Crystal; Symmetry; System; Theory; Volume [Å³/atom]; experimental value
Ag3Cu3Sn2; No. 6; (100) biaxial strain, ε = +1%; DFT (PBEsol); 16.4; -
AuMg; P63/mmc; -; DFT-LDA; 19.8; AuMg (Pm-3m): volume 17.31 Å³/atom (diffraction)